{"formula": "wurtzite GaP", "sg": "No. 186", "xc": "PET-OMAD-S (machine-learned potential)", "atomic volume [Å3/atom]": 20.1, "observed": "GaP (F-43m): volume 20.24 Å³/atom (diffraction)"}
{"formula": "Tl2O", "sg": "R-3m", "xc": "PBE+D3(BJ)", "atomic volume [Å3/atom]": 23.1, "observed": "volume 22.51 Å³/atom (diffraction)"}
{"formula": "Cd3HgS3Te", "sg": "No. 8", "xc": "Stillinger-Weber (force field)", "atomic volume [Å3/atom]": 27.0}
{"formula": "Cu3Ni2", "sg": "No. 12", "xc": "GGA-PBEsol", "atomic volume [Å3/atom]": 10.8}
{"formula": "Hg2TiSe4", "sg": "C2", "xc": "GGA-PBEsol", "atomic volume [Å3/atom]": 26.6}
{"formula": "CuAl3", "sg": "P-3m1", "xc": "EAM (force field)", "atomic volume [Å3/atom]": 14.7}
{"formula": "SnCuO2", "sg": "P4mm", "xc": "r2SCAN+D3(BJ)-ATM", "remark": "doubtful: it relaxed to a cell whose proportions differ from the given one's by over 8%", "atomic volume [Å3/atom]": 16.2}
{"formula": "Ga3Al2P4As", "sg": "R3m", "xc": "GGA-PBE", "atomic volume [Å3/atom]": 21.4}
{"formula": "Cu3In2O6Sc", "sg": "No. 12", "xc": "r2SCAN+D3(BJ)-ATM", "atomic volume [Å3/atom]": 13.3}
{"formula": "geikielite (MgO3Ti)", "sg": "No. 148", "xc": "GGA-PBE", "atomic volume [Å3/atom]": 10.5, "observed": "volume 10.25 Å³/atom (diffraction)"}
{"formula": "Sn3SiC4", "sg": "P-43m", "xc": "GGA-PBE", "atomic volume [Å3/atom]": 14.7}
{"formula": "Ag2GeS3", "sg": "No. 36", "xc": "GGA-PBEsol", "atomic volume [Å3/atom]": 21.5, "observed": "volume 22.06 Å³/atom (diffraction)"}
{"formula": "PdPtS2", "sg": "I4122", "xc": "DFT-LDA", "atomic volume [Å3/atom]": 17.9}
{"formula": "hcp Li", "xc": "DFT-LDA", "atomic volume [Å3/atom]": 19.1, "observed": "volume 21.34 Å³/atom (78 K, diffraction)"}
{"formula": "Co3NiSi2", "sg": "No. 11", "xc": "DFT-LDA", "atomic volume [Å3/atom]": 10.1}
{"formula": "PdPtGeSi", "sg": "P4mm", "xc": "MACE-MPA-0 (machine-learned potential)", "atomic volume [Å3/atom]": 15.2}
{"formula": "S2SeZn3", "sg": "No. 44", "xc": "r2SCAN meta-GGA", "atomic volume [Å3/atom]": 20.6}
{"formula": "NaCl-type ErP", "xc": "GGA-PBEsol", "remark": "not the ground state", "atomic volume [Å3/atom]": 21.4}
{"formula": "Mg3PSb", "sg": "No. 67", "xc": "GGA-PBEsol", "atomic volume [Å3/atom]": 24.3}
{"formula": "NaSbZn", "sg": "No. 129", "xc": "PET-OMAD-S (machine-learned potential)", "atomic volume [Å3/atom]": 23.8, "observed": "volume 24.61 Å³/atom (diffraction)"}
{"formula": "O4SiSn", "sg": "No. 31", "xc": "GGA-PBEsol", "atomic volume [Å3/atom]": 10.0}
{"formula": "SSeSn", "sg": "No. 186", "xc": "PET-MAD-S 1.6+D3(BJ) (machine-learned potential)", "atomic volume [Å3/atom]": 24.4}
{"formula": "O6Pb2SnZr", "sg": "No. 25", "xc": "GGA-PBEsol", "atomic volume [Å3/atom]": 14.1}
{"formula": "CuSi2Zr", "sg": "No. 129", "xc": "GGA-PBEsol", "atomic volume [Å3/atom]": 15.1}